Simulation summary

compound & symmetry & case & theory & calculated bandgap energy [eV] & expt. \\
\hline
L12 Ni$_{3}$Fe & - & +2.4% biaxial strain in (001), no Poisson relaxation & AM05 & 0.00 & - \\
hexagonal ScAl$_{3}$C$_{3}$ & #194 & - & LAK & 0.44 & - \\
cubic La$_{2}$ScGaO$_{6}$ & #225 & - & B3LYP & 4.98 & - \\
orthorhombic Sn$_{2}$TeSe & #26 & - & PBE & 0.54 & - \\
trigonal InGa$_{3}$S$_{4}$ & #156 & - & LDA & 1.06 & - \\
orthorhombic WTiO$_{4}$ & #47 & +3% equibiaxial strain in (100) & SCAN & 0.00 & - \\
trigonal YLuO$_{3}$ & #156 & [0001] axis strained uniaxially by +0.8% & PBEsol & 4.32 & - \\
wurtzite GaP & P63mc & +3.6% shear strain between [11-20] and [0001] & GW (G₀W₀@PBE) & 1.96 & GaP (P63mc): band gap = 2.19 eV (nanostructure, film, 10 K, photoluminescence excitation) \\